Calculated properties

formula; symmetry; system; experiment; method; result
KTO; Cmmm, orthorhombic; -; KTaO3 (cubic perovskite, Pm-3m): density = 7.022 g/cm³ (calculated from crystal structure); PBEsol; "crystal density 6.668 g/cm³; ⟨dNN⟩ 2.132 Å; a 5.821 Å; b-axis lattice constant 11.63 Å; lattice parameter c 3.946 Å; minimum Ta–neighbor distance d_min 1.975 Å"
Zn3SeTe2; Imm2, orthorhombic; -; -; r2SCAN; "crystal density 5.533 g/cm³; ⟨dNN⟩ 2.524 Å; a 4.226 Å; b-axis lattice constant 12.66 Å; lattice parameter c 5.950 Å; average distance from the Zn site to its 4 nearest neighbors 2.585 Å"
Ga5In2P7; R3m, rhombohedral; -; -; r2SCAN; "crystal density 4.329 g/cm³; ⟨dNN⟩ 2.390 Å; a 3.943 Å; lattice parameter c 67.94 Å; average distance from the P site to its 4 nearest neighbors 2.420 Å"
Ru2Ir; I4/mmm, tetragonal; -; -; r2SCAN; "crystal density 15.87 g/cm³; ⟨dNN⟩ 2.666 Å; a 2.689 Å; lattice parameter c 11.42 Å; average distance from the Ru site to its 12 nearest neighbors 2.684 Å"
SrInAlTeSe3; Aem2; -; -; r2SCAN; "crystal density 4.580 g/cm³; ⟨dNN⟩ 2.598 Å; a 6.699 Å; b-axis lattice constant 11.29 Å; lattice parameter c 11.38 Å; avg. distance from Te to its 2 NNs 2.710 Å"
CaRaBaSeO6; F-43m, cubic; -; -; r2SCAN; "crystal density 6.798 g/cm³; ⟨dNN⟩ 2.094 Å; a 8.268 Å; average distance from the Se site to its 6 nearest neighbors 1.824 Å"
AlPt2V; Fm-3m, cubic; -; -; r2SCAN; "crystal density 13.10 g/cm³; ⟨dNN⟩ 2.681 Å; a 6.192 Å; average distance from the Pt site to its 8 nearest neighbors 2.681 Å"
SnMgAsSb; R3m, rhombohedral; -; -; r2SCAN; "crystal density 4.559 g/cm³; ⟨dNN⟩ 2.645 Å; a 4.433 Å; lattice parameter c 21.81 Å; average distance from the Mg site to its 4 nearest neighbors 2.693 Å"
ordered Mg0.75Hg0.25Te; P-43m, cubic; -; -; r2SCAN; "crystal density 4.758 g/cm³; ⟨dNN⟩ 2.804 Å; a 6.492 Å; avg. distance from Mg to its 4 NNs 2.797 Å"
Ag2Sc4BiAsSe4; C222; -; -; r2SCAN; "crystal density 4.738 g/cm³; ⟨dNN⟩ 2.625 Å; a 6.241 Å; b-axis lattice constant 17.92 Å; lattice parameter c 6.238 Å; avg. distance from As to its 4 NNs 2.639 Å"
AlGa2In3As6; P3m1, trigonal; -; -; r2SCAN; "crystal density 5.191 g/cm³; ⟨dNN⟩ 2.524 Å; a 4.150 Å; lattice parameter c 20.60 Å; average distance from the As site to its 4 nearest neighbors 2.554 Å"
Hg2CdSTe2; P3m1, trigonal; -; -; r2SCAN; "crystal density 6.929 g/cm³; ⟨dNN⟩ 2.705 Å; a 4.487 Å; lattice parameter c 11.01 Å; average distance from the Cd site to its 4 nearest neighbors 2.711 Å"
ZnSrBaF6; Imm2, orthorhombic; -; -; r2SCAN; "crystal density 4.889 g/cm³; ⟨dNN⟩ 2.269 Å; a 4.163 Å; b-axis lattice constant 5.707 Å; lattice parameter c 11.56 Å; average distance from the Zn site to its 8 nearest neighbors 2.277 Å"
HgNaKF6; P312, trigonal; -; -; r2SCAN; "crystal density 3.893 g/cm³; ⟨dNN⟩ 2.166 Å; a 5.817 Å; lattice parameter c 5.483 Å; average distance from the K site to its 6 nearest neighbors 2.655 Å"
Rh2RuCuTa8; I4/mmm, tetragonal; -; -; r2SCAN; "crystal density 15.22 g/cm³; ⟨dNN⟩ 2.757 Å; a 4.563 Å; lattice parameter c 19.06 Å; average distance from the Ta site to its 14 nearest neighbors 2.968 Å"
Ti2ZrSe3H3I3; Cm, monoclinic; -; -; HSE06+D3; "crystal density 5.846 g/cm³; ⟨dNN⟩ 2.345 Å; a 6.133 Å; b-axis lattice constant 10.62 Å; lattice parameter c 7.331 Å; lattice angle β of the conventional cell 106.2 °"
Ga3CuSb2Te2; P-4m2, tetragonal; -; -; r2SCAN; "crystal density 5.696 g/cm³; ⟨dNN⟩ 2.615 Å; a 4.308 Å; lattice parameter c 12.12 Å; average distance from the Sb site to its 4 nearest neighbors 2.644 Å"
indium(III) arsenate; I-4, tetragonal; -; -; HSE06; "crystal density 3.537 g/cm³; ⟨dNN⟩ 1.744 Å; a 5.505 Å; lattice parameter c 7.861 Å; average distance from the As site to its 4 nearest neighbors 1.686 Å"
cotunnite-type lead(II) fluoride; -; -; density = 8.24 g/cm³ (α, orthorhombic), a = 6.427, b = 3.891, c = 7.636 Å (diffraction, on the paper's own axes); r2SCAN; "crystal density 8.548 g/cm³; ⟨dNN⟩ 2.440 Å; a 6.407 Å; b-axis lattice constant 3.879 Å; lattice parameter c 7.666 Å; minimum Pb–neighbor distance d_min 2.435 Å"
Co5Cu; P-62m, hexagonal; -; -; PBEsol; "crystal density 9.429 g/cm³; ⟨dNN⟩ 2.454 Å; a 4.265 Å; lattice parameter c 4.005 Å; average distance from the Cu site to its 12 nearest neighbors 2.462 Å"
SbTe2; C2/m; -; -; r2SCAN; "crystal density 6.257 g/cm³; ⟨dNN⟩ 2.890 Å; a 15.58 Å; b-axis lattice constant 4.259 Å; lattice parameter c 6.323 Å; lattice angle β of the conventional cell 107.5 °"
TeOBr2I2; C2/m, monoclinic; -; -; r2SCAN+rVV10; "crystal density 5.144 g/cm³; ⟨dNN⟩ 2.513 Å; a 11.32 Å; b-axis lattice constant 4.046 Å; lattice parameter c 8.378 Å; lattice angle β of the conventional cell 110.4 °"
MgTiPtZn; F-43m; -; -; r2SCAN; "crystal density 8.907 g/cm³; ⟨dNN⟩ 2.721 Å; a 6.283 Å; average distance from the Zn site to its 8 nearest neighbors 2.721 Å"
La2AsTe; P4/mmm, tetragonal; -; -; r2SCAN; "crystal density 6.250 g/cm³; ⟨dNN⟩ 3.171 Å; a 4.485 Å; lattice parameter c 6.345 Å; average distance from the Te site to its 6 nearest neighbors 3.172 Å"
zinc-blende Si0.5Ge0.5; -; +2.4% (110) biaxial strain; -; r2SCAN; "crystal density 3.778 g/cm³; ⟨dNN⟩ 2.417 Å; minimum distance from Ge to its nearest neighbors 2.417 Å; d_max from Ge to its first coordination shell 2.447 Å; strain along the (110) plane normal -0.885 %"
CoLi2Sr2O2S2; I4/mmm, tetragonal; -; -; PBEsol; "crystal density 4.124 g/cm³; ⟨dNN⟩ 2.278 Å; a 3.813 Å; lattice parameter c 19.07 Å; average distance from the Li site to its 4 nearest neighbors 2.403 Å"
InCu2Ag; Ama2, orthorhombic; -; -; r2SCAN; "crystal density 9.411 g/cm³; ⟨dNN⟩ 2.651 Å; a 4.478 Å; b-axis lattice constant 9.865 Å; lattice parameter c 5.588 Å; average distance from the In site to its 12 nearest neighbors 2.818 Å"
BiSnInPd3; R3, rhombohedral; -; -; r2SCAN; "crystal density 10.18 g/cm³; ⟨dNN⟩ 2.753 Å; a 6.342 Å; lattice parameter c 10.70 Å; average distance from the Pd site to its 8 nearest neighbors 2.848 Å"
Zr2PtPdSi2; P-6m2; -; -; PBEsol; "crystal density 8.992 g/cm³; ⟨dNN⟩ 2.584 Å; a 4.182 Å; lattice parameter c 6.584 Å; average distance from the Si site to its 3 nearest neighbors 2.415 Å"
Ta4SbC2As; P-6m2, hexagonal; -; -; r2SCAN; "crystal density 13.09 g/cm³; ⟨dNN⟩ 2.356 Å; a 3.348 Å; lattice parameter c 12.34 Å; average distance from the Sb site to its 12 nearest neighbors 3.122 Å"
La2KF7; Cmmm, orthorhombic; -; -; r2SCAN; "crystal density 3.685 g/cm³; ⟨dNN⟩ 2.430 Å; a 7.539 Å; b-axis lattice constant 11.74 Å; lattice parameter c 4.581 Å; average distance from the La site to its 7 nearest neighbors 2.375 Å"
Zn2MgS3; P-3m1, trigonal; -; -; r2SCAN; "crystal density 4.169 g/cm³; ⟨dNN⟩ 2.545 Å; a 3.615 Å; lattice parameter c 8.841 Å; average distance from the S site to its 6 nearest neighbors 2.555 Å"